r2SCAN+rVV10 predicts that CsCuF₄ (I4/mcm) has a calculated density of 4.68 g cm⁻³, an energy above the convex hull of competing phases of 22 meV per atom and a cohesive energy per atom of 3.64 eV/atom. r2SCAN+rVV10 predicts that LiGaH4 (P2/c) has a formation enthalpy of -0.12 eV/atom. r2SCAN+rVV10 predicts that NaW₃O₉ (Pmmm) has a magnetization M of 0.00 μ_B/atom. a learned potential, on a structure that the potential relaxed and DFT didn't gives Na2Ca3O3 (I4/mmm) an equilibrium volume V_0 from ML force field relaxation only (no DFT relaxation) of 18.36 Å³ per atom, a MLIP formation energy (MLIP-relaxed structure, no DFT relaxation) of -2.329 eV/atom and a MLP-predicted formation energy with respect to competing phases for a structure relaxed by the MLP only, without DFT of 144 meV per atom. r2SCAN predicts that LaAgO₂ (P2₁/c) has a calculated density of 6.74 g cm⁻³, an energy above the convex hull of competing phases of 38 meV per atom and a cohesive energy per atom of 5.47 eV/atom. r2SCAN, from the optical spectrum gives Sr₂PbSi₂ (Cmmm) a free-carrier plasma energy of 4.01 eV. r2SCAN gives Sr3TlN (Pm-3m) a magnetization M of 0.00 μ_B/atom. an independent-particle absorption spectrum (r2SCAN+D4, shifted to HSE06's gap) gives NbOBr3 (Imm2) a high-frequency dielectric constant ε_∞ in the independent-particle approximation of 4.82, an Abbe's number of 7.0, a polarization anisotropy of the absorption onset of 0.38 eV and a calculated offset of the absorption edge above E_g of 0.10 eV. G0W0 from r2SCAN predicts that Rb4Au3Cl (Im-3m) (start: r²SCAN) has a minimum direct gap from r²SCAN-based G₀W₀ of 2.65 eV and an offset of the smallest direct gap above the band gap in G0W0 starting from r2SCAN of 0.00 eV. PBEsol with the coupling to phonons predicts that NaPd2Sb (Fm-3m) has an electronic specific heat coefficient γ of 6.94 mJ/(mol K²). r2SCAN gives BaRh₂B₂ (I4/mmm) a calculated density of 6.93 g cm⁻³, an energy above the convex hull of competing phases of -62 meV per atom, a cohesive energy per atom of 5.64 eV/atom and a density of states at the Fermi energy of 0.22 per eV per atom. r2SCAN+rVV10 gives PtGa₂Se₄ (P2/m) a formation enthalpy of -0.38 eV/atom. r2SCAN, from the Fermi surface gives MoMnRh₂ (P4/mmm) a mean intraband plasma frequency of 5.65 eV. r2SCAN predicts that LiN (I4̄m2) has a calculated energy gap of 0.00 eV. r2SCAN predicts that zinc cadmium selenocyanate (P1) has a volume per atom of 24.4 Å³ per atom. In experiments on CdZn(SeCN)4 (I-4), the volume is 21.24 Å³/atom (291 K, diffraction). PBE0 gives BaNdO(BO₃) (P6̄2m) a volume per atom of 15.2 Å³ per atom.